Calculated properties

With LDA, we obtain for TiSiO4 (titanium orthosilicate) (Cmmm, No. 65) (+2.4% uniaxial deformation along [100], cell otherwise fixed) a calculated minimum direct band gap of 1.046 eV.

In experiments on BP (F-43m), the smallest direct gap is 4.25 eV (film, photo- and electroreflectance). Calculations on BP (boron monophosphide) (R3m, No. 160) with r²SCAN+rVV10 yield a calculated minimum direct band gap of 1.030 eV.